Computed values

With HSE06, we obtain for half-Heusler NbFeSb a calculated smallest direct gap of 2.003 eV.
With HSE06@PBE, we obtain for WSe<sub>3</sub> (P4/ncc, tetragonal) ((001) biaxial strain, ε = -1%) a calculated smallest direct gap of 0.792 eV.
In experiments on unstrained ZrCl4 (P2/c), the volume is 27.82 Å³/atom (diffraction). With PBE+D3(BJ), we obtain for ZrCl<sub>4</sub> (P2/c, monoclinic) ((010) biaxial strain, ε = +1.5%) a volume of 28.1 Å³/atom.
Calculations on monoclinic WO<sub>3</sub> (P2<sub>1</sub>/c, monoclinic) (shear strain of +3.6% between the [100] and [010] directions) with PBE yield an energy relative to the unstrained cell of 3.429 meV/atom and a shear stress of 2.161 GPa.